Calculated properties

Task: estimate the DFT (r2SCAN) result for Ba$_2$SrTe$_3$ (space group P$\bar{3}$m1).
Answer: cell volume per atom 42 A^3/atom

Task: estimate the hybrid DFT (HSE06) result for TiRh$_7$ (space group Fm$\bar{3}$m) (+3% biaxial strain in the (001) plane).
Answer: cell volume per atom 14 A^3/atom

Task: estimate the DFT (LDA) result for BaAuSn (space group P6$_3$/mmc).
Answer: cell volume per atom 30 A^3/atom

Q: What does EAM (force field) give for Pt3Au2 (space group P-3m1) (+3% biaxial strain in the (11-20) plane)?
A: The cell volume per atom is 17 A^3/atom.

Q: What does PET-OMat-S (machine-learned potential) give for NbAgCo$_4$ (space group F$\bar{4}$3m)?
A: The cell volume per atom is 13 A^3/atom.

Q: What does HSEsol give for LaPd$_2$Pt$_2$Ag (space group Imm2)?
A: The cell volume per atom is 18 A^3/atom.

Q: What does DFT (r2SCAN) give for GeO (space group P213)?
A: The cell volume per atom is 14 A^3/atom.

Q: What does hybrid DFT (HSE06) give for Ag3As11 (space group Cm) (-1% biaxial strain in the (001) plane)?
A: The cell volume per atom is 25 A^3/atom.

Task: estimate the MACE-MPA-0 (machine-learned potential) result for Rb$_2$Cs$_2$OBr$_2$ (space group I4/mmm).
Answer: cell volume per atom 42 A^3/atom

Task: estimate the DFT (r2SCAN) result for GaAlAs$_2$ (space group P3m1) (+1.5% biaxial strain in the (0001) plane).
Answer: cell volume per atom 23 A^3/atom

Q: What does N12 give for BaMnGa$_2$Ge (space group P4/mmm) (-1.2% biaxial strain in the (100) plane)?
A: The cell volume per atom is 20 A^3/atom.

Q: What does DFT (LDA) give for NbAu$_2$ (space group P6/mmm)?
A: The cell volume per atom is 17 A^3/atom.
Measurements on NbAu2 (P6/mmm) find a volume of 16.89 Å³/atom (diffraction).